Computed values

Compound	Space group	System	Method	Remark	Result	observed
orthorhombic SrCaPI	No. 25	at 1.5 GPa	HSE06	-	computed band gap 1.54 eV	-
Ta3NbO10	Pmm2	-	SCAN	-	electron effective mass 0.59 m_e	-
trigonal La$_2$YSc$_3$O$_9$	No. 156	-	MACE-MPA-0 (machine-learned potential)	-	lowest optical phonon at the zone centre (negative if imaginary) 34.40 cm⁻¹	-
NiAs-type ScTe	P63/mmc	+1% biaxial strain in the (0001) plane	SCAN	-	density of states within about 0.2 eV of the Fermi level 0.670 states/eV per atom	-
SnP2	P21/m	-	PBE+D3(BJ)	-	formation energy 0.05 eV/atom	-
trigonal LaAgOTe	No. 156	-	PBE	-	volume 26.4 Å³/atom	-
TiHf2NbSe8	Cmm2	-	rSCAN	-	density of states within about 0.4 eV of the Fermi level 0.463 states/eV per atom	-
B2PN	P-4m2	-	PBE	-	volume 8.8 Å³/atom	-
fluorite-type SiO2	Fm-3m	-	BLYP	-	formation energy -1.46 eV/atom	SiO2 (α quartz, P3121): formation enthalpy -911 kJ/mol (298.15 K)
monoclinic CoPtNi$_3$Al$_3$	No. 6	-	SevenNet-0 (machine-learned potential)	-	bulk modulus 170 GPa	-
Sn7Si3	Imm2	-2% biaxial strain in the (001) plane	r2SCAN+SOC	-	density of states within about 0.2 eV of the Fermi level 0.466 states/eV per atom	-
In7P6As	Cm	-	PBEsol	without LO-TO splitting	highest zone-center phonon 329 cm-1	-
monoclinic YSc$_2$AlN$_4$	No. 10	-	PET-OMAD-S (machine-learned potential)	-	shear modulus (Hill average) 128.0 GPa; Young's modulus (Hill average) 314.0 GPa; Poisson's ratio (Hill average) 0.227; longitudinal speed of sound in a polycrystal 8.701 km/s; transverse speed of sound in a polycrystal 5.174 km/s; elastic Debye temperature 758.5 K	-
rhombohedral Li$_8$SnO$_6$ (octalithium stannate)	No. 148	-	SevenNet-l3i5 (machine-learned potential)	-	formation energy -1.87 eV/atom	-
Sb2Se2Te	R-3m	-	LDA	-	elastic constant C44 41.49 GPa	-
monoclinic CuGaBr$_4$	No. 12	-	SevenNet-l3i5+D3(BJ) (machine-learned potential)	-	volume 25.0 Å³/atom	-
rhombohedral CdHgSSe	No. 160	+1.6% uniaxial strain along [0001]	PBEsol	-	lowest optical phonon at the zone centre (negative if imaginary) 28.52 cm⁻¹	-
TlSe-type TlInTe2	I4/mcm	-	HSE06@PBE	-	computed band gap 0.59 eV	band gap 0.86 eV (indirect)
MgO	Fm-3m	-	r2SCAN+rVV10	-	electron effective mass 0.37 m_e	-
tetragonal Mg$_2$Co$_5$NiB$_2$	No. 127	-	PBE	-	magnetic moment 0.26 μB/atom	-
hexagonal AgAl	No. 187	-	EAM (force field)	doubtful: it relaxed to a cell whose proportions differ from the given one's by over 8%	volume 16.9 Å³/atom	AgAl (R-3m): volume 17.18 Å³/atom (diffraction)
orthorhombic FeNiB	No. 46	-	LDA	doubtful: it includes the strain energy of another functional's geometry	formation energy -0.31 eV/atom	-
cubic BaSrRuTiO$_6$	No. 216	-	PBE	doubtful	magnetic moment 0.20 μB/atom	-
orthorhombic HfZrN	No. 65	-	r2SCAN+rVV10	-	computed band gap 0.00 eV	-
tetragonal MgZnF$_4$	No. 141	-	HSE06@PBE	-	computed band gap 6.58 eV	-
monoclinic HfSeTe	No. 10	+2.4% uniaxial strain along [100]	PBE+D3(BJ)	without LO-TO splitting	highest zone-center phonon 204 cm-1	-
monoclinic Pb$_2$TeO$_5$	No. 12	-	LAK	-	volume 18.0 Å³/atom	Pb2TeO5 (Cc): volume 14.62 Å³/atom (diffraction)
TaVSe5	I4mm	at 1.5 GPa	PBE	-	change in volume -4.086 %	-
γ-silicon nitride	No. 227	-	r2SCAN	doubtful: it includes the strain energy of another functional's geometry	formation energy -1.16 eV/atom	formation enthalpy -776 kJ/mol (powder, oxide melt drop solution calorimetry)
trigonal NbAlC$_2$	No. 156	-	PBE	doubtful	Drude plasma energy (mean over directions) 2.304 eV; resistivity times mean free path, ρλ (along c) 49.45 10⁻¹⁶ Ω m²	-
monoclinic Ge$_2$SiN$_4$	No. 9	+1.2% shear strain between [100] and [010]	PBE	-	mean distance to the nearest neighbour 1.793 Å; shortest distance from Si to its first shell of neighbours 1.753 Å; longest distance from Si to its first shell of neighbours 1.790 Å	-
tetragonal perovskite strontium stannate	-	+1.5% uniaxial strain along [001]	PET-OMat-S (machine-learned potential)	-	volume 13.8 Å³/atom	unstrained SrSnO3 (Pnma): volume 13.07 Å³/atom (diffraction)